Calculations on cattierite (CoS$_2$) with vdW-DF2 yield a cell length a of 5.748 Å. Experimentally, it has a = 5.535 Å.
Calculations on Pb3BiV3O12 (space group Cc) with vdW-DF3-opt2 yield a cell volume per atom of 16 Å³/atom.
Calculations on Pb$_4$(BO$_3$)$_2$(SO$_4$) (space group P2$_1$/c) with DFT-HSE06 yield a cell volume per atom of 15 Å³/atom. Measurements on Pb4(BO3)2(SO4) (P21/c) find a volume of 14.55 Å³/atom (294 K, diffraction).
Calculations on Cd$_{12}$Ge$_{17}$B$_8$O$_{58}$ (space group P$\bar{4}$) with optB88-vdW yield a calculated bandgap energy of 1.9 eV. As measured, Cd12Ge17B8O58 (phase not stated) has a band gap of 4.27 eV (powder).
With BEEF-vdW, we obtain for rocksalt YbAs a total magnetic moment per atom of 0.0 Bohr magnetons per atom.
Calculations on layered perovskite Nd$_2$Ti$_2$O$_7$ with PBE0 yield a formation energy of -3.5 eV/atom.
With revPBE+D3, we obtain for wurtzite GaN (space group P63mc) a NAC-corrected ω$_{max}$ at Γ of 720 cm-1. In experiments on it, the zone-centre LO phonon is 741 cm⁻¹ (E1, Raman).
With DFT-HSE06, we obtain for Pb$_2$O$_3$ (space group P2$_1$/c) a cell volume per atom of 16 Å³/atom. As measured, it has a volume of 15.28 Å³/atom (diffraction).